{"compound": "rock-salt tin telluride", "space_group": "Fm-3m", "method": "rVV10", "cell volume per atom [Å^3/atom]": 33.8, "experiment": "volume 31.55 Å³/atom (diffraction)"}
{"compound": "TiWCo4", "space_group": "Pmma", "method": "PET-OMat-S (machine-learned potential)", "cell volume per atom [Å^3/atom]": 12.1}
{"compound": "InBP2", "space_group": "P-4m2", "system": "(001)-plane biaxial strain: +3%", "method": "GGA-PBE", "cell volume per atom [Å^3/atom]": 18.8}
{"compound": "GaAlSb2", "space_group": "P3m1", "method": "PBE+D3(BJ)", "cell volume per atom [Å^3/atom]": 29.3}
{"compound": "RuNiGe2", "space_group": "Pmc2_1", "system": "(001)-plane biaxial strain: -1.2%", "method": "PET-OMat-S (machine-learned potential)", "cell volume per atom [Å^3/atom]": 14.2}
{"compound": "NbWMo2Se8", "space_group": "P3m1", "system": "(0001)-plane biaxial strain: -2%", "method": "GFN1-xTB (tight binding)", "cell volume per atom [Å^3/atom]": 18.4}
{"compound": "aluminum tantalate (AlTaO4)", "space_group": "Cmc2_1", "method": "CHGNet 0.3.0 (machine-learned potential)", "remark": "doubtful: it relaxed to a cell whose proportions differ from the given one's by over 8%", "cell volume per atom [Å^3/atom]": 12.6, "experiment": "AlTaO4 (C2/m): volume 11.73 Å³/atom (diffraction)"}
{"compound": "In5As3Sb2", "space_group": "I-4m2", "method": "GGA-PBEsol", "cell volume per atom [Å^3/atom]": 30.7}
{"compound": "CdSn3O4", "space_group": "Pm-3m", "method": "GGA-PBEsol", "cell volume per atom [Å^3/atom]": 15.2}
{"compound": "MnFeCo3Ni3", "space_group": "P4mm", "system": "uniaxial strain ε = +3% along [001]", "method": "CHGNet 0.3.0 (machine-learned potential)", "cell volume per atom [Å^3/atom]": 11.0}
{"compound": "WMn", "space_group": "R-3m", "method": "GGA-PBEsol", "remark": "not the ground state", "cell volume per atom [Å^3/atom]": 13.6}
{"compound": "CdMg3S3Te", "space_group": "P3m1", "system": "+1% biaxial strain in the (0001) plane", "method": "GGA-PBEsol", "cell volume per atom [Å^3/atom]": 25.7}
{"compound": "h-boron nitride", "system": "(0001)-plane biaxial strain: +2.4%", "method": "rev-vdW-DF2", "cell volume per atom [Å^3/atom]": 9.4, "experiment": "unstrained BN (P63/mmc): volume 9.04 Å³/atom (diffraction)"}
{"compound": "platinum monogermanide (PtGe)", "space_group": "I-4m2", "method": "GGA-PBE", "cell volume per atom [Å^3/atom]": 17.6, "experiment": "PtGe (Pnma): volume 16.14 Å³/atom (diffraction)"}
{"compound": "ScInSe3", "space_group": "I-4m2", "system": "(001)-plane biaxial strain: -3%", "method": "GGA-PBEsol", "cell volume per atom [Å^3/atom]": 24.6}
{"compound": "PbSrTi2O6", "space_group": "Fm-3m", "system": "uniaxial strain ε = -1% along [001]", "method": "GGA-PBEsol", "cell volume per atom [Å^3/atom]": 11.9}
{"compound": "InGa3N2Sb2", "space_group": "Cm", "method": "MACE-MPA-0 (machine-learned potential)", "cell volume per atom [Å^3/atom]": 22.3}
{"compound": "PbMgCdSn2S5", "space_group": "Fmm2", "system": "ordering with I4mm symmetry, 40% of pairs unlike", "method": "GGA-PBE", "cell volume per atom [Å^3/atom]": 23.6}
{"compound": "TaNbSb2", "space_group": "Imm2", "method": "PET-MAD-S 1.6+D3(BJ) (machine-learned potential)", "cell volume per atom [Å^3/atom]": 21.0}
{"compound": "Co4ZnPb", "space_group": "P-6m2", "method": "PET-OMat-S (machine-learned potential)", "cell volume per atom [Å^3/atom]": 13.6}
{"compound": "Co3NiCu4", "space_group": "C2", "system": "+0.5% biaxial strain in the (100) plane", "method": "GGA-PBEsol", "cell volume per atom [Å^3/atom]": 10.9}
{"compound": "ScGa2BN4", "space_group": "P3m1", "method": "PET-MAD-S 1.6 (machine-learned potential)", "cell volume per atom [Å^3/atom]": 10.9}
{"compound": "Nb7Ni6 mu phase", "method": "GGA-PBEsol", "cell volume per atom [Å^3/atom]": 14.0}
{"compound": "Sn4GeS5Se5", "space_group": "P3m1", "system": "uniaxial strain ε = -3% along [11-20]", "method": "PET-OMat-S+D3(BJ) (machine-learned potential)", "cell volume per atom [Å^3/atom]": 23.2}
{"compound": "Ni3Ag3Sn2", "space_group": "P4mm", "system": "under 2 GPa", "method": "GGA-PBEsol", "cell volume per atom [Å^3/atom]": 15.0}
{"compound": "V2RuFe", "space_group": "P4/mmm", "system": "(100)-plane biaxial strain: -0.8%", "method": "RPBE", "cell volume per atom [Å^3/atom]": 13.2}
{"compound": "KScTi2O6", "space_group": "Amm2", "method": "r²SCAN", "cell volume per atom [Å^3/atom]": 11.8}
{"compound": "rock-salt neodymium monoselenide", "method": "PET-OMat-S (machine-learned potential)", "cell volume per atom [Å^3/atom]": 26.7, "experiment": "volume 24.25 Å³/atom (diffraction)"}
{"compound": "cubic lithium bismuthide", "method": "vdW-DF-C09", "cell volume per atom [Å^3/atom]": 18.9}
{"compound": "Fe4Co", "space_group": "Fmmm", "system": "uniaxial strain ε = +1.5% along [100]", "method": "PET-OMat-S (machine-learned potential)", "cell volume per atom [Å^3/atom]": 11.5}
{"compound": "rock-salt germanium selenide", "method": "AM05", "cell volume per atom [Å^3/atom]": 22.5, "experiment": "GeSe (Pnma): volume 22.91 Å³/atom (diffraction)"}
{"compound": "MgHgSe2", "space_group": "R3m", "system": "(0001)-plane biaxial strain: +0.8%", "method": "GGA-PBE", "cell volume per atom [Å^3/atom]": 29.1}